Calculated properties

Ni₄SiPd₃ in Pm | PBE | DOS near EF (about ±0.2 eV): 1.244 states/eV per atom | spin polarization near the Fermi level: -36.45 % | maximum spin magnetic moment on a single atom: 0.317 μ_B
Ni6GaAl in P4/mmm, at 1.5 GPa | PBEsol | cell volume per atom: 10.9 Å^3/atom
AuGaAl in F4̄3m, same cell size and shape as CuGaAl | optB86b-vdW | DOS near EF (about ±0.2 eV): 0.263 states/eV per atom | ⟨vF⟩: 11.98 10⁵ m/s
WVSb2 in P-6m2 | PBE | DOS near EF (about ±0.2 eV): 0.759 states/eV per atom | ⟨vF⟩: 2.694 10⁵ m/s | spin polarization near the Fermi level: 7.26 % | maximum spin magnetic moment on a single atom: 0.429 μ_B
RuAl₂Co in Fm3̄m | PBE | cell volume per atom: 12.6 Å^3/atom
TaC in P3m1, pressurized to 6 GPa | PBEsol | dilatation ΔV/V: -2.417 %
Hf₅Nb₃N₈ in P2/m, -1.5% [100] uniaxial strain, lateral dimensions fixed | PBE | DOS near EF (about ±0.4 eV): 0.320 states/eV per atom | E(ε) − E(0): 3.812 meV atom⁻¹ | uniaxial tensile stress (negative in compression): -7.042 GPa
Sc₂Zn₂CP₂ in P6̄m2, (0001) in-plane biaxial strain of -3.6% | PET-MAD-S 1.6 (machine-learned potential) | cell volume per atom: 15.9 Å^3/atom
ZnCo in Pm3̄m | PET-OMat-S (machine-learned potential) | E_form: 0.04 eV atom⁻¹
Sc₅AlN₆ in P3̄m1 | r2SCAN | E_form: -2.03 eV atom⁻¹
WReSe4 in P21/m | optB88-vdW | DOS near EF (about ±0.4 eV): 0.334 states/eV per atom
Pt₃Cu in Pmmm, pressurized to 2.5 GPa | PET-MAD-S 1.6 (machine-learned potential) | cell volume per atom: 14.4 Å^3/atom
CrNiAs₂Se₆ in C2, pressurized to 8 GPa | r2SCAN+rVV10 | DOS near EF (about ±0.2 eV): 0.286 states/eV per atom | spin polarization near the Fermi level: 2.54 % | maximum spin magnetic moment on a single atom: 2.664 μ_B
GaB₅P₆ in P31m | PBE (remark: doubtful) | orientationally averaged electronic relative permittivity εr,∞: 9.820
wurtzite InSb, [11̄00] axis strained uniaxially by +0.8% | PET-OMat-S (machine-learned potential) | E(ε) − E(0): 0.393 meV atom⁻¹ | uniaxial tensile stress (negative in compression): 0.420 GPa
PbRuO₃ in Pm3̄m | PET-OMat-S (machine-learned potential) | G_Hill: 51.40 GPa | aggregate Young's modulus Y (VRH): 139.7 GPa | C11: 227.1 GPa | C12: 133.6 GPa | C44: 54.75 GPa
ZrVN₂ in P4/mmm | PBE (remark: not the ground state) | bulk modulus: 231 GPa
NaCl-type InTe, (001) in-plane biaxial strain of -3.6% | r2SCAN (remark: doubtful) | ⟨vF⟩: 11.82 10⁵ m/s
Mg₂CdCo₃O₆ in R3 | PBEsol (remark: not the ground state) | net magnetic moment μ: 0.75 μB/atom
MgAl4SnN6 in Cm | PBEsol | cell volume per atom: 11.5 Å^3/atom
rock salt TiN in Fm3̄m, [111] axis strained uniaxially by +0.75% | GFN1-xTB (tight binding) (remark: without LO-TO splitting) | highest phonon wavenumber at q = 0 (without LO–TO splitting): 280 cm⁻¹
MnSbS₃ in R3̄, (0001) in-plane biaxial strain of -2.4% | HSE06 | calculated Eg (direct): 1.136 eV | maximum spin magnetic moment on a single atom: 3.290 μ_B
SnSi₂C₃ in P3m1 | HSE06@PBE | calculated Eg (direct): 3.451 eV
rock salt RbCl, pressurized to 4.5 GPa | SCAN | cell volume per atom: 30.0 Å^3/atom; vs experiment: RbCl (Fm-3m) at ambient pressure: volume 35.63 Å³/atom (diffraction)
rhombohedral In₂O₃ | PBEsol (remark: doubtful) | mh* (harmonic average over directions): 1.631 m₀
Na₂TaNbO₆ in R3 | TPSS | calculated band gap Eg: 2.88 eV
Cd₃ZnTe₂Se₂ in Pm | HSE06@PBE | calculated band gap Eg: 1.17 eV
W₃Mo₃Co₇ in R3m, [0001] axis strained uniaxially by +2% | PBEsol | avg. transverse strain εT: -0.459 %
ZrS₃ in P2₁/m, (001) in-plane biaxial strain of -2% | r2SCAN+D3(BJ) | E(ε) − E(0): 8.159 meV atom⁻¹ | mean biaxial stress (tension positive): -3.244 GPa
InGa₂Al₂P₅ in R3m, (112̄0) in-plane biaxial strain of +1.5% | PBE | cell volume per atom: 22.6 Å^3/atom
CsCrP₂Se₇ in C2, [100] axis strained uniaxially by +1% | PBE0 | calculated band gap Eg: 2.80 eV
MgZn3O4 in Amm2, -1.2% uniaxial strain along [010] | PBEsol | lattice parameter a: 3.230 angstrom | lattice parameter b: 6.374 angstrom | c-axis lattice parameter: 9.174 angstrom | D_calc: 5.002 g/cm^3 | avg. NN distance rNN: 1.967 angstrom | minimum first-shell distance around O: 1.960 angstrom